## trigonal Cd2 Hg1 Se1 Te2 (space group P3m1, No. 156), point defect Hg_Se[0], 24-atom cell, from the pure elements
PBEsol results
defect formation energy: 2.5 eV

## trigonal ordered BiTe0.5Se0.5 (space group P3m1, No. 156)
r2SCAN+D3(BJ) results
remark: doubtful: it includes the strain energy of another functional's geometry
heat of formation: -0.3 eV atom⁻¹

## orthorhombic Ir5 Ru3 (space group Amm2, No. 38), point defect Ru_Ir[0] (site 3 of 3), 32-atom cell, Ir-rich
r2SCAN results
defect formation energy: -0.1 eV

## wurtzite ZnS(11-20) surface, 3.8 Å film
CHGNet 0.3.0 (machine-learned potential) results
surface energy per unit area: 0.3 J m⁻²

## tetragonal ordered Si0.5Sn0.25Ge0.25 (space group P-4m2, No. 115), point defect Ge_Si[0], 32-atom cell, from the pure elements
optB86b-vdW results
remark: doubtful: it includes the strain energy of another functional's geometry
defect formation energy: -0.2 eV

## orthorhombic B1 N1 (space group Fmm2, No. 42), two-dimensional (2D) nanosheet, 2 layers
HSE06 results
CBM depth below vacuum: 1.1 eV
experiment: B1 N1 (cubic, F-43m): electron affinity -0.3 eV

## orthorhombic ordered K0.5Na0.5Ta0.5Nb0.5O3 (space group Pmmm, No. 47)
PBEsol results
conduction-band effective mass: 0.39 m_0

## ZrSnS2Se2 (space group P3m1), Bi substituting for Sn, 1 in 4
MACE-MPA-0+D3(BJ) (machine-learned potential) results
substitution energy: 0.9 eV

## hexagonal Al1 B2(11-20) surface (space group P6/mmm, No. 191), 10.5 Å film
PBE results
surface energy per unit area: 2.1 J m⁻²

## As2 Br2 Ta1 V1, two-dimensional (2D) nanosheet
optB86b-vdW results
net magnetization: 0.2 μ_B/atom

## hexagonal ordered Sr3Al0.5In0.5N3 (space group P-6, No. 174)
PET-OMat-S+D3(BJ) (machine-learned potential) results
bulk modulus B_0: 63 GPa

## rhombohedral C2 Nb1 Si1(11-20) surface (space group R3m, No. 160), 8.0 Å film
PBE results
density of states N(E) averaged over approximately E_F ± 0.2 eV: 0.296 states/eV per atom

## monoclinic Al3 As6 Ga2 In1 (space group Cm, No. 8)
PBE+D4 results
heat of formation: -0.3 eV atom⁻¹

## monoclinic Mg2 O8 Ti3(100) surface (space group C2/m, No. 12), 4.9 Å film
PBEsol results
ionization energy: 5.4 eV

## monoclinic Al6 Ti1 W1 (space group C2/m, No. 12), point defect In_Al (next to 8 Al, 2 Ti and 2 W), 1 in 18
BLYP results
remark: doubtful: it includes the strain energy of another functional's geometry
substitution energy: 1.4 eV

## cubic ordered Sn0.125Si0.375Ge0.5 (space group P-43m, No. 215), point defect Mg_Sn, 1 in 4
PBEsol results
remark: doubtful
net spin magnetic moment per cell: 0.887 Bohr magnetons
maximum local spin moment: 0.059 Bohr magnetons

## GeO2 (space group I41/amd), (001) surface, 11.4 Å film
PBEsol results
surface energy per unit area: 1.9 J m⁻²

## trigonal ordered In0.5Ga0.5P0.5As0.5(11-20) surface (space group P3m1, No. 156), 8.1 Å film
HSEsol results
theoretical minimum direct energy gap: 2.222 eV

## monoclinic Mo1 Si6 W2 (space group C2/m, No. 12)
SevenNet-0 (machine-learned potential) results
lowest Γ-point phonon frequency excluding acoustic modes (imaginary reported as negative): 80.73 cm^-1

## tetragonal ordered Fe2Sb0.5As0.5 (space group P4mm, No. 99), point defect Sb_As[0], 24-atom cell, from the pure elements
MACE-MPA-0 (machine-learned potential) results
defect formation energy: 0.1 eV

## monoclinic Ba1 O6 Sb1 Sr1 V1 (space group Pm, No. 6)
PBE results
calculated density: 4.674 g cm⁻³
average nearest-neighbor distance: 2.010 Å
a-axis length: 3.973 Å
cell parameter along the b axis: 6.311 Å
unit-cell edge length c: 7.256 Å
angle β between the conventional lattice vectors a and c: 105.4 °

## Ga1 Li2 P1 Te1, thin film exposing the (110) face, about 10 Å thick (on the ordered crystal's own axes), with Na for the outermost Li
revPBE results
remark: doubtful
density of states N(E) averaged over approximately E_F ± 0.2 eV: 0.128 states/eV per atom

## wolframite-type MgWO4(010) surface, 11.5 Å film
HSE06 results
theoretical minimum direct energy gap: 4.961 eV
experiment: MgWO4 (P2/c): optical gap 4.17 eV (at an unstated temperature, by ultraviolet–visible spectroscopy, on a sample made by solid-state reaction)

## monoclinic Hf2 N2 Zr1 (space group P2/m, No. 10)
PBEsol results
average distance from Zr to its 3 nearest neighbors: 2.286 Å